Ta2RhPt (Cmmm)
functional: rev-vdW-DF2
volume per atom: 16 Å³/atom

C4H9N (P21/c), applied [100]–[010] shear of +2.25%
functional: r²SCAN+rVV10
remark: doubtful: the cell may not be fully relaxed
theoretical band gap: 4.5 eV

MnAu5Al (P4/mmm)
functional: LDA (VWN)
magnetic moment: 0.0 μB/atom

Rb2Si2Se5 (C2/c), -3.6% isotropic strain within the (001) plane
functional: HSE06 hybrid DFT
volume per atom: 33 Å³/atom

Ge2H6O2Se (Cmcm)
functional: PBEsol+D3(BJ)
remark: doubtful
reciprocal of the direction-averaged inverse hole effective mass: 1.257 m_e

ZrTiNi2Si2 (R3m)
functional: DFT (PBEsol)
B_0: 164 GPa

Ba2SrFeSe6 (I4/m)
functional: r²SCAN+SOC
magnetic moment: 0.4 μB/atom

UWN4 (P4/mmm)
functional: HSE12
theoretical band gap: 0.0 eV

Mg2Y3 (P4/mmm), 3 GPa
functional: optPBE-vdW
remark: doubtful
193 nm refractive index: 1.170

Au6Ga (R-3)
functional: DFT (PBEsol)
formation energy from the elements: 0.0 eV/atom

YWO4 (Cmmm)
functional: DFT (PBEsol)
D(E) averaged from about 0.2 eV below to about 0.2 eV above E_F: 0.430 states/eV per atom
G_VRH: 71.13 GPa
Hill-averaged Young's modulus: 190.1 GPa
VRH Poisson's ratio: 0.336
aggregate compressional wave velocity V_P: 6.308 km/s
polycrystalline shear wave velocity: 3.135 km/s

Sc3NiGa2Al3 (P-62m)
functional: r2SCAN meta-GGA
formation energy from the elements: -0.8 eV/atom

Cs4RbLiO2Se (P4/mmm)
functional: r2SCAN meta-GGA
volume per atom: 35 Å³/atom

Cr3MnO8 (Cm)
functional: PET-OMat-S (machine-learned potential)
G_VRH: 50.62 GPa
Hill-averaged Young's modulus: 134.5 GPa
VRH Poisson's ratio: 0.329
aggregate compressional wave velocity V_P: 6.987 km/s
polycrystalline shear wave velocity: 3.529 km/s
Debye temperature from elastic constants: 521.3 K

Ti4ZnRh (P4/nmm), 16 GPa
functional: BLYP
D(E) averaged from about 0.4 eV below to about 0.4 eV above E_F: 0.725 states/eV per atom

WTa2Al8 (C2/m), -3% uniaxial strain along [001]
functional: optB88-vdW
D(E) averaged from about 0.4 eV below to about 0.4 eV above E_F: 0.394 states/eV per atom

PuPt (R-3m)
functional: PBEsol+SOC
remark: not the ground state
magnetic moment: 1.6 μB/atom
lab value: PuPt (Cmcm): saturation moment per atom = 0.11 μB (magnetisation)

FeCd2SeTe2 (C2/m)
functional: DFT (PBEsol)
crystal density: 7.196 g/cm^3

Pt3NiGe4 (Pm)
functional: DFT-LDA
remark: doubtful: it includes the strain energy of another functional's geometry
formation energy from the elements: -0.5 eV/atom

La3CuTiS7 (P63)
functional: HSE06 hybrid DFT
volume per atom: 23 Å³/atom

MnGe (P6/mmm), ferromagnetic order
functional: LDA+SOC
theoretical band gap: 0.0 eV
lab value: MnGe (P213): band gap = 0 eV (a metal, no gap)

Ba2SrAlO (P4/mmm)
functional: DFT-LDA
B_0: 44 GPa

YPt3B2 (P6/mmm)
functional: HSE12s
D(E) averaged from about 0.2 eV below to about 0.2 eV above E_F: 0.446 states/eV per atom

Ag3AsS4 (Pmn21), +1% biaxial strain in the (100) plane
functional: DFT (PBEsol)
remark: doubtful: the gap is so narrow that the bands may be inverted
reciprocal of the direction-averaged inverse hole effective mass: 0.332 m_e

B3 BeSe, -2% isotropic strain within the (111) plane
functional: HSE06 hybrid DFT
theoretical minimum direct band gap: 5.407 eV
reciprocal of the direction-averaged inverse hole effective mass: 0.348 m_e
E_strained − E_unstrained: 8.973 meV per atom
average in-plane stress (tensile positive): -4.270 GPa
lab value: unstrained BeSe (zincblende, F-43m): smallest direct gap = 5.5 eV (direct gap at zone centre)

ScBiS3 (P-1), P-1 chemical order, 75% hetero-pairs
functional: r2SCAN meta-GGA
crystal density: 4.658 g/cm^3
average nearest-neighbour interatomic distance: 2.586 Å
lattice constant a: 7.723 Å
unit cell dimension b: 7.822 Å
cell parameter along the c axis: 10.31 Å

KLaSn2O6 (P4/mmm)
functional: DFT-LDA
remark: doubtful: it includes the strain energy of another functional's geometry
formation energy from the elements: -2.5 eV/atom

Gd2Pt5Si2 (P4/mmm)
functional: SevenNet-0 (machine-learned potential)
wavenumber of the lowest-lying optical phonon at the Brillouin zone centre (negative if imaginary): 53.08 cm^-1

W2MoSi2 (P4/mbm)
functional: HSE06 hybrid DFT
B_0: 268 GPa

WV2CrN4 (Cmmm)
functional: r2SCAN meta-GGA
crystal density: 8.687 g/cm^3
average nearest-neighbour interatomic distance: 2.091 Å
lattice constant a: 5.965 Å
unit cell dimension b: 8.515 Å
cell parameter along the c axis: 2.964 Å
mean W-site bond distance (CN = 6): 2.147 Å

ZrMoNi2Si4 (P4mm)
functional: r2SCAN meta-GGA
volume per atom: 14 Å³/atom

MgZnPbMnO6 (R3)
functional: HLE17
largest local spin magnetic moment μ_spin: 3.113 μB